DFT results

Calculations on Mg2HgS2Se (R3m) with PET-OMAD-S (machine-learned potential) yield a lowest optical phonon at the zone centre (negative if imaginary) of 35.17 cm⁻¹.

Calculations on intermetallic HfTiCu4In2 (P4/mmm) with PET-OMat-S (machine-learned potential) (remark: without LO-TO splitting) yield a highest zone-center phonon frequency of 218 cm⁻¹.

Calculations on vanadium indium bismuth fluoride (VInBiF6) (P3) with DFT (PBEsol) yield a formation energy of -2.2 eV per atom.

Calculations on ZnCd3S2Te2 (Pmm2) with r2SCAN meta-GGA yield a mean electron effective mass of 0.12 electron masses.

With SCAN+rVV10, we obtain for lithium barium tin oxide (Li2BaSnO4) (I-42m) a formation energy of -2.3 eV per atom.

Experimentally, BaIn2O4 (monoclinic, P21/c) at ambient pressure has a band gap of 2.8 eV (powder, diffuse reflectance). With mTASK, we obtain for barium indium oxide (BaIn2O4) (Fd-3m) (at 6 GPa) a theoretical smallest direct gap of 3.981 eV.

Calculations on PbGe2F6 (C2/m) with DD-r2SCANH yield a theoretical smallest direct gap of 6.182 eV.

With DFT-LDA, we obtain for Ga2B2AsSb3 (R3m) a density of states within about 0.2 eV of the Fermi level of 0.067 states/eV per atom.

With mBEEF, we obtain for intermetallic Hf2Nb2Al3 (P6/mmm) a volume of 17 Å³ per atom.

With PBEsol+DMFT, we obtain for zirconium titanium hafnium nitride (ZrTiHfN3) (Imm2) a largest lasting moment of a d shell in the paramagnet of 0.148 μB, a largest instantaneous moment of a d shell of 1.446 μB and a mass enhancement of the quasiparticles of 1.139.

Calculations on Ga2Al2AsBi3 (P3m1) with PET-OMat-S (machine-learned potential) yield a shear modulus (Hill average) of 22.34 GPa, a Young's modulus (Hill average) of 56.37 GPa, an elastic constant C11 of 71.01 GPa, an elastic constant C12 of 28.71 GPa, an elastic constant C13 of 17.41 GPa and an elastic constant C33 of 85.57 GPa.

Calculations on beryllium zinc selenide (Be3ZnSe4) (P-43m) with AM05 yield a volume of 18 Å³ per atom.